ordered Hf₀.₅Zr₀.₅SeTe₀.₇₅S₀.₂₅ (space group Cm, No. 8) by r2SCAN+D3(BJ) => volume per atom 27 Å³/atom
Ti₂Pd₂InBi (space group I-42d, No. 122) by r2SCAN => volume per atom 20 Å³/atom
Ba₂PbPdO₄ (space group I4/mmm, No. 139) by r2SCAN => volume per atom 18 Å³/atom
SnS2 (space group R-3m) by rVV10 => volume per atom 24 Å³/atom
Ti₅MoZn₄ (space group P4/mmm, No. 123) by SevenNet-l3i5 (machine-learned potential) => volume per atom 16 Å³/atom
Nb₃MoRu₂ (space group P4/mmm, No. 123) by r2SCAN => volume per atom 16 Å³/atom
Cu2CdGeSe2S2 (space group Fmm2) by PBEsol => volume per atom 21 Å³/atom
MnCo₂Ni₅ (space group Fmm2, No. 42) by PBEsol => volume per atom 11 Å³/atom
L21 ErAu₂In by PBEsol => volume per atom 20 Å³/atom; vs experiment: volume 20.21 Å³/atom (diffraction)
L10 CoPt (space group P4/mmm, No. 123) by PET-OMat-S (machine-learned potential) => volume per atom 13 Å³/atom; vs experiment: volume 13.34 Å³/atom (diffraction)
CoNiB2 (space group Pmc21) by HSE06 => volume per atom 8 Å³/atom
Hf₂Ti₃MoSi₄ (space group Pm, No. 6) by r2SCAN => volume per atom 16 Å³/atom
ordered GeTe₀.₇₅Se₀.₂₅ (space group R-3m, No. 166) by rVV10 => volume per atom 29 Å³/atom
ScInO₃ (space group R-3, No. 148) by AM05 => volume per atom 13 Å³/atom
AlPSe₃ (space group R3, No. 146) by PET-OMAD-S+D3(BJ) (machine-learned potential) => volume per atom 21 Å³/atom
ZrTiPdIn (space group P4mm, No. 99) by PBEsol => volume per atom 18 Å³/atom
CdHg4Se2S3 (space group C2) by BEEF-vdW => volume per atom 29 Å³/atom
Ti₂VSe₆ (space group C2/m, No. 12) by rVV10 => volume per atom 23 Å³/atom
CaY₃Bi₄ (space group P2/c, No. 13) by MACE-MPA-0 (machine-learned potential) => volume per atom 33 Å³/atom
SrHN (space group Pnma, No. 62) by HSE06 (remark: doubtful: it relaxed to a cell whose proportions differ from the given one's by over 8%) => volume per atom 14 Å³/atom
NaCu₃Hg₂Ge₂S₈ (space group C2, No. 5) by PET-MAD-S 1.6 (machine-learned potential) => volume per atom 21 Å³/atom
InGa3AlAs3Sb2 (space group Cm) by MACE-MPA-0+D3(BJ) (machine-learned potential) => volume per atom 26 Å³/atom
Be₂Sn₂P₂BiSb (space group P1, No. 1) by MACE-MPA-0 (machine-learned potential) => volume per atom 24 Å³/atom
CsRbSe (space group P4/nmm, No. 129) by r2SCAN => volume per atom 47 Å³/atom
Sn₂BiSbSe₅ (space group Cm, No. 8) by r2SCAN => volume per atom 29 Å³/atom
Fr₂PoCl₄Br₂ (space group I4/mmm, No. 139) by HSE06 => volume per atom 38 Å³/atom
Al₅GaS₆ (space group Cm, No. 8) by r2SCAN+D3(BJ) => volume per atom 22 Å³/atom
Hf2Al (space group P63/mmc) by revTPSS => volume per atom 19 Å³/atom
LaY₃Au₂ (space group P4/mmm, No. 123) by PBEsol => volume per atom 26 Å³/atom
KNaLiLaI₆ (space group R3, No. 146) by PBEsol => volume per atom 40 Å³/atom
Ir₂Si (space group Pnma, No. 62) by HSE06 => volume per atom 13 Å³/atom
ordered Mg₂PtIn₀.₅Al₀.₅ (space group P-6m2, No. 187) by PBEsol => volume per atom 19 Å³/atom